Zn substituting for Pt in Mg4PtSi2 [R-3m] (1 in 4) was studied in r2SCAN meta-GGA, where its lattice constant a equals 4.410 Å, its lattice constant c equals 25.20 Å, its mean distance from the doped site to its 2 nearest neighbours equals 2.327 Å and its change in volume per atom equals 0.350 %.
Within r2SCAN meta-GGA, V substituting for Ni in L10 NiPt [P4/mmm] (1 in 16) (remark: doubtful) is found to have a lattice constant a of 2.709 Å, a lattice constant c of 3.589 Å, a mean distance from the doped site to its 12 nearest neighbours of 2.650 Å and a change in volume per atom of 0.384 %.
tetragonal RuTa was studied in DFT (PBEsol), where its volume equals 15.5 Å³/atom. As measured, RuTa (P4/mmm) has a volume of 15.96 Å³/atom (diffraction).
Au₂Br₈Cl₄Cu₂KRb₃ [No. 115] was studied in DFT (PBEsol), where its mean electron mass equals 0.19 m_e.
Cd at the Pd position (site 4 of 4) in InNb₂Pd₉ [No. 123] (1 in 18) was studied in r2SCAN meta-GGA, where its density of states within about 0.4 eV of the Fermi level equals 0.774 states/eV per atom.
Cu₂Pd₄ScY [No. 65] was studied in SevenNet-l3i5 (machine-learned potential), where its volume equals 16.6 Å³/atom.
the AgAuMn (110) surface [No. 107] (7.1 Å film) was studied in HSEsol, where its net moment equals 1.57 μB/atom.
Al₃Co₂PdZr₃ [No. 189] was studied in vdW-DF-cx, where its density of states within about 0.2 eV of the Fermi level equals 0.556 states/eV per atom.
Within HISS, the AgCu₅Pt₄ (101) surface [No. 123] (8.1 Å film) (remark: doubtful: it includes the strain energy of another functional's geometry) is found to have a surface energy of 1.67 J/m2.
Within DFT (PBEsol), CrRh₃ [No. 187] is found to have a calculated band gap of 0.00 eV.
AlO₆RuSr [No. 149] was studied in r2SCAN meta-GGA, where its lattice constant a equals 5.021 Å and its lattice constant c equals 5.351 Å.
Within HSE06 hybrid DFT, the Al₂InP₃ (010) surface [No. 9] (5.9 Å film) is found to have a mean distance to the nearest neighbour of 2.363 Å, a distance between the film's outermost nuclei of 4.240 Å and a shortest distance between two atoms of 2.306 Å.